α-Ta2C, +1.6% biaxial strain parallel to (11-20), zero out-of-plane strain / GGA-PBEsol (remark: doubtful) / average Fermi velocity 3.906 10⁵ m/s
cadmium zinc telluride Cd2Zn5Te7 (space group #160) / HSE12s / computed bandgap energy 1.90 eV
titanium vanadium silicide TiVSi (space group #129), uniaxial [100] strain of -1% / WC / D(E) averaged from about 0.2 eV below to about 0.2 eV above E_F 0.536 states/eV per atom
Ga2TeSH2 (space group #1) / rVV10 / effective mass of electrons 0.28 m0
lanthanum lutetium silver oxide LaLuAg2O2 (space group #74) / GGA-PBEsol / D(E) averaged from about 0.4 eV below to about 0.4 eV above E_F 0.250 states/eV per atom / highest Gamma-point phonon wavenumber of the calculated cell 580.9 cm-1
titanium tantalum nitride Ti3TaN (space group #221) / r²SCAN / incompressibility 188 GPa
V2W2CN (space group #119) / TPSS (remark: doubtful: it includes the strain energy of another functional's geometry) / E_f -0.38 eV atom⁻¹
intermetallic LaSrMg4 (space group #216) / SCAN / V/N 29.6 A^3/atom
cobalt platinum oxide CoPt3O6 (space group #65), at 2 GPa / r2SCAN+rVV10 (remark: not the ground state) / V/N 10.9 A^3/atom
Y3IrAg2 (space group P-3m1) / PET-OMAD-S (machine-learned potential) / incompressibility 91 GPa
barium strontium lead selenide Ba2SrPbSe4 (space group #10) / GW (G₀W₀@HSE06) / computed bandgap energy 3.29 eV
TaNb3Se2 (space group P4mm) / rVV10 / E_f -0.48 eV atom⁻¹
strontium osmium oxide SrOs2O6 (space group #162) / OFR2 (remark: doubtful: so small a gap may close between the k-points) / computed bandgap energy 0.04 eV
Cs2FBr (space group R-3m) / MS2 (remark: doubtful: it includes the strain energy of another functional's geometry) / E_f -2.23 eV atom⁻¹
ordered In0.5Al1.5PBi (space group #35) / r²SCAN / V/N 27.1 A^3/atom
intermetallic EuAg5 (space group #216) / HISS / V/N 21.3 A^3/atom; vs measured: EuAg5 (P6/mmm): volume = 21.17 Å³/atom (diffraction)